DFT results

G0W0 with spin-orbit coupling run on Tl3AsSe3 (R3m) finished: computed VBM–CBM gap = 1.25 eV; vs measured: band gap = 1.3 eV
HSE06 run on CuO6ScY2 (P-1) finished: computed VBM–CBM gap = 2.20 eV
r²SCAN+rVV10 run on Cd3Pd2 (P2/m) finished: computed VBM–CBM gap = 0.00 eV
HSE06+D3 run on CaCd2Te4Zn (I-4) finished: computed VBM–CBM gap = 2.24 eV
HSE06 run on NaSe2Si (P-1) finished: computed VBM–CBM gap = 2.54 eV
r2SCAN run on C8Sn2Ti7V2 (R-3m) finished: computed VBM–CBM gap = 0.00 eV
r²SCAN+U run on Ba2BiCuO6 (Fm-3m) finished: computed VBM–CBM gap = 0.00 eV
HSE06 run on sodium hafnate (Na2HfO3) (C2/m) finished: computed VBM–CBM gap = 6.48 eV
HSE06 run on molybdenum sulfide selenide (MoSeS) (Pmma) finished: computed VBM–CBM gap = 1.49 eV; vs measured: MoSeS (P3m1): optical gap = 1.78 eV (film, 1 layer, 0 K, photoluminescence of the neutral exciton)
HSE06 run on In14MgO24Tc (P-1) finished: computed VBM–CBM gap = 2.26 eV
r²SCANh run on PbY8Ta3O21 (C2) finished: computed VBM–CBM gap = 1.76 eV
vdW-DF-cx run on BF10Ge6LiN6 (P-3) finished: computed VBM–CBM gap = 0.55 eV
HSE06 run on Au2CaHfO4 (P2/m) finished: computed VBM–CBM gap = 3.07 eV
HSE06 run on Ag2Se3Si (Imm2) finished: computed VBM–CBM gap = 0.59 eV
HSE06 run on CdCu2GeSSe3 (Cm) finished: computed VBM–CBM gap = 1.05 eV
HSE06 run on magnesium polonide (MgPo) (F-43m) finished: computed VBM–CBM gap = 1.88 eV
r²SCAN+rVV10 run on Cs2Te (Pnma) finished: computed VBM–CBM gap = 2.36 eV; vs measured: band gap = 3.3 eV
HSE06 run on MgO8TeZn4 (P4_32_12) finished: computed VBM–CBM gap = 3.19 eV
HSE06 run on Na2GeSe3 (Cmc21) finished: computed VBM–CBM gap = 2.64 eV; vs measured: Na2GeSe3 (P21/c): band gap = 2.6 eV (absorption edge in optical transmission)
HSE06 run on NaBa2Cr4P4 (I4mm) finished: computed VBM–CBM gap = 0.00 eV
HSE06 run on CaHg3O2 (C2/m) finished: computed VBM–CBM gap = 1.01 eV
HSE06 run on AlLi3O4Sr (P-1) finished: computed VBM–CBM gap = 6.28 eV
HSE06 run on Cr3In2O12 (Pbcn) finished: computed VBM–CBM gap = 3.88 eV
r²SCANh run on Cu16ZnGa6SnB8S32 (P-4) finished: computed VBM–CBM gap = 1.84 eV
HSE06 run on silver aluminum sulfide (AgAlS2) (Pna2_1) finished: computed VBM–CBM gap = 3.31 eV; vs measured: AgAlS2 (chalcopyrite, I-42d): band gap = 3.13 eV
HSE06+D3 run on BiRbS2 (R-3m) finished: computed VBM–CBM gap = 2.10 eV; vs measured: band gap = 1.36 eV (300 K, thermal gap)
r²SCAN+rVV10 run on Cs2Sb2Si (Ibam) finished: computed VBM–CBM gap = 0.84 eV
r2SCAN run on B4HfNb (R-3m) finished: computed VBM–CBM gap = 0.00 eV
HSE06 run on barium hexathiohypodiphosphate (Ba2P2S6) (P-1) finished: computed VBM–CBM gap = 3.78 eV; vs measured: Ba2P2S6 (P21/c): band gap = 4.3 eV (powder, 295 K, UV-vis diffuse reflectance)
r2SCAN run on Lu2Se4Zn (R-3m) finished: computed VBM–CBM gap = 1.52 eV
r2SCAN run on MAB phase manganese aluminum boride finished: computed VBM–CBM gap = 0.00 eV; vs measured: band gap = 0 eV (metallic, no gap)
r2SCAN run on O12ScW6 (R-3) finished: computed VBM–CBM gap = 0.00 eV